Computed values

## tetragonal Na$_3$SrNb$_4$O$_{12}$ (#105)
r2SCAN results
V/N: 12.2 A^3/atom

## rhombohedral CrTi(BO$_3$)$_2$ (#148)
r²SCAN+U results
V/N: 9.1 A^3/atom

## SrCa8N6 (C2/m)
r2SCAN results
V/N: 17.5 A^3/atom

## orthorhombic CuInS$_2$ (#21)
PBE0 results
V/N: 21.5 A^3/atom
experiment: CuInS2 (I-42d): volume = 21.20 Å³/atom (diffraction)

## trigonal Cs$_2$TeO$_3$ (#147), spin-paired calculation
r2SCAN results
V/N: 26.6 A^3/atom

## CdP2 (Pna21)
r²SCAN+rVV10 results
V/N: 23.1 A^3/atom
experiment: volume = 23.07 Å³/atom (diffraction)

## orthorhombic CsK$_2$Pd$_4$Sn$_2$ (#42)
r²SCAN+rVV10 results
V/N: 35.5 A^3/atom

## AgBeAlTe3 (Cc), no spin
r²SCAN+rVV10 results
V/N: 27.5 A^3/atom